Compound; Space group; Case; lab value; Theory; Cell volume per atom [A^3/atom]
C₂H₁₂B₂N₂; P2₁/c; at 4 GPa; C2H12B2N2 (P21/c) at ambient pressure: volume = 7.55 Å³/atom (100 K, diffraction); rVV10; 6.2
rock-salt tin(II) telluride; Fm3̄m; -; volume = 31.55 Å³/atom (diffraction); vdW-DF-cx; 31.5
Sr₃Sc₃Ge₂NbO₁₄; P321; -; -; r2SCAN; 14.3
Ta6NbWC4N4; Fmm2; -1% uniaxial strain along [010]; -; PBEsol; 10.8
Ti4CoCu8Al3; P4/mmm; -0.8% biaxial strain in the (001) plane; -; PET-OMat-S (machine-learned potential); 13.6
V₄Mo₃Ru₂ intermetallic; P3̄m1; at 2 GPa; -; PBEsol; 13.6
ordered Cd₀.₅Hg₀.₅S₀.₅Se₀.₅; Ima2; -; -; PET-OMat-S (machine-learned potential); 28.4
barium tin antimonide Ba₄Sn₂Sb₅; P2/m; -; -; PET-OMat-S (machine-learned potential); 36.7
AsSe₂; C2/m; at 8 GPa; -; PBEsol+D3(BJ); 18.6
Mn₃NbIn₈ intermetallic; P3m1; at 10 GPa; -; PBEsol; 18.9
calcium gold gallium germanide Ca₂Au₄GaGe₃; P4̄m2; at 2 GPa; -; AM05; 19.7
potassium calcium titanium selenide K₂CaTiSe₄; P1̄; P-1 order; -; PET-OMat-S (machine-learned potential); 27.4
CeYAg4In2; P4/mmm; -; -; MACE-MPA-0 (machine-learned potential); 22.4
NbAl₂Co intermetallic; I4/mmm; no spin; -; PBEsol; 14.3
Bi₇SbTe₁₂; Pm; -; -; PET-OMAD-S+D3(BJ) (machine-learned potential); 30.6
NiTa2O6; P42/mnm; -; volume = 11.33 Å³/atom (diffraction); r2SCAN; 11.3